Formula & Symmetry & Functional & Remark & Result & measured \\
\hline
SnRbI$_2$Cl & Pnma, orthorhombic & HSE06 hybrid DFT & - & computed least direct gap 1.53 eV; density 3.99 g/cm³; energy above competing phases 12 meV/atom & - \\
LaGeSbO6 & P312 & HSE06 hybrid DFT & - & computed least direct gap 5.77 eV & - \\
Pb$_2$CsF$_5$ & I4/mmm, tetragonal & HSE06 hybrid DFT & - & computed least direct gap 4.82 eV & - \\
CeBaN$_2$ & P6$_3$/mmc, hexagonal & HSE06 hybrid DFT & - & computed least direct gap 1.71 eV & - \\
LuOCl & P4/nmm, tetragonal & HSE06 hybrid DFT & - & computed least direct gap 6.48 eV & - \\
double perovskite SmBa$_2$SbO$_6$ & - & HSE06 hybrid DFT & 4f levels left out & computed least direct gap 5.93 eV & - \\
wurtzite AlSb & - & HSE06 hybrid DFT & - & computed least direct gap 1.64 eV & AlSb (F-43m): smallest direct gap 2.22 eV \\
ordered BeTe$_{0.25}$Se$_{0.75}$ & I$\bar{4}$2m, tetragonal & HSE06 hybrid DFT & - & computed least direct gap 3.09 eV & - \\
B1 InN & - & HSE06 hybrid DFT & - & computed least direct gap 1.92 eV & InN (wurtzite, P63mc): band gap 0.7 eV (298 K, approximate) \\
PbThBr6 & P-6 & HSE06 hybrid DFT & - & computed least direct gap 4.14 eV & - \\
zinc-blende BeSe & F$\bar{4}$3m, cubic & HSE06 hybrid DFT & - & computed least direct gap 5.38 eV & smallest direct gap 5.5 eV (zincblende, direct gap at zone centre) \\
TiZnAg$_2$O$_4$ & C2/m, monoclinic & HSE06 hybrid DFT & - & computed least direct gap 2.58 eV & - \\
HfZrO2(TeO3)2 & P21 & HSE06 hybrid DFT & - & computed least direct gap 5.05 eV & - \\
PbFCl-type CaHBr & - & r2SCAN meta-GGA & - & computed least direct gap 4.62 eV & - \\
Ba2ZnPN & C2/m & r2SCAN+rVV10 & - & computed least direct gap 0.95 eV & - \\
NaLuTe2 & P-3m1 & HSE06 hybrid DFT & - & computed least direct gap 2.89 eV & - \\
Nb$_2$MoO$_{13}$Se$_2$ & C2, monoclinic & HSE06+D3 & - & computed least direct gap 4.22 eV; density 4.27 g/cm³; energy above competing phases 55 meV/atom & - \\
chalcopyrite CuAlS2 & I-42d & r2SCAN meta-GGA & - & computed least direct gap 2.28 eV & band gap 3.49 eV (chalcopyrite, 300 K, direct, electroreflectance) \\
CaN$_6$ & Fddd, orthorhombic & HSE06 hybrid DFT & - & computed least direct gap 4.78 eV; density 2.19 g/cm³; energy above competing phases 131 meV/atom & density 2.2 g/cm³ \\
CuDyBaTe$_3$ & Cmcm, orthorhombic & HSE06 hybrid DFT & 4f levels left out & computed least direct gap 1.44 eV & - \\
CaSiAs$_2$ & I$\bar{4}$2d, tetragonal & HSE06 hybrid DFT & - & computed least direct gap 2.08 eV & - \\
KNO$_2$ & Imm2, orthorhombic & HSE06 hybrid DFT & - & computed least direct gap 4.58 eV & - \\
Al$_2$Ca$_3$As$_4$ & C2/c, monoclinic & HSE06 hybrid DFT & - & computed least direct gap 1.73 eV & - \\
CuNbMoS4 & Pmm2 & r2SCAN meta-GGA & - & computed least direct gap 0.88 eV & - \\
VO$_5$N & P2$_1$/m, monoclinic & HSE06 hybrid DFT & - & computed least direct gap 3.10 eV & - \\
CuKO & I4/mmm, tetragonal & HSE06 hybrid DFT & - & computed least direct gap 2.95 eV & - \\
LiAsF$_6$ & P4$_2$/m, tetragonal & HSE06 hybrid DFT & - & computed least direct gap 8.37 eV & - \\
Er$_2$Cs$_3$Cl$_9$ & R$\bar{3}$c, rhombohedral & HSE06 hybrid DFT & 4f levels left out & computed least direct gap 6.33 eV & - \\
NaLiO2 & P63/mmc & HSE06 hybrid DFT & - & computed least direct gap 3.71 eV & - \\
KBiF4 & P4/mmm & HSE06 hybrid DFT & - & computed least direct gap 6.60 eV & - \\
SnAg$_2$BaS$_4$ & I222, orthorhombic & HSE06 hybrid DFT & - & computed least direct gap 1.87 eV & - \\
LiIrSe2 & P63/mmc & HSE06 hybrid DFT & - & computed least direct gap 1.56 eV & - \\